DFT results

monoclinic Al7InN4P4 [Cm] by PET-OMat-S (machine-learned potential) -> volume 15.6 Å³/atom
tetragonal SrSbSe2F [P4/nmm], 2D sheet, 2-layer slab by PBE+D3(BJ) -> work function 4.80 eV
(11-20) rhombohedral IrCo surface [R-3m], 9.2 Å thin film by GGA-PBE -> calculated band gap 0.00 eV
monoclinic Sb6STe8 [C2/m] by PET-OMat-S+D3(BJ) (machine-learned potential) -> energy of formation -0.15 eV/atom
VN [F-43m] by GGA-PBE -> volume 10.9 Å³/atom; vs expt.: VN (Fm-3m): volume = 8.77 Å³/atom (diffraction)
low quartz (SiO2), (0001) surface plane, 9.1 Å thin film by r2SCAN meta-GGA -> mean distance to the nearest neighbour 1.584 Å, distance between the film's outermost nuclei 8.209 Å, shortest distance between two atoms 1.513 Å
(11-20) rhombohedral GaAlN2 surface [R-3m], 5.9 Å thin film by PET-OMat-S (machine-learned potential) -> surface energy 2.08 J/m2
orthorhombic Ca2In [Pnma] by PET-OMAD-S (machine-learned potential) -> volume 30.7 Å³/atom; vs expt.: volume = 32.53 Å³/atom (diffraction)
(11-20) rhombohedral Y3In2N5 surface [R-3m], 3.4 Å thin film by GGA-PBE -> surface energy 1.41 J/m2
wurtzite AlP, Ga_{Al} center, 1-in-18 replacement by HSE06@PBE -> calculated widest gap near the Fermi level 2.736 eV, calculated gap between filled and empty levels 2.736 eV; vs expt.: undoped AlP (zincblende, F-43m): band gap = 2.45 eV (298 K, indirect)
W5S6Se4 [Cm] by PBE+D3(BJ) (remark: doubtful) -> mean electron mass 0.53 m_e
(11-20) trigonal LuScO3 surface [P3m1], 3.4 Å thin film by DFT-LDA -> ionization energy 5.29 eV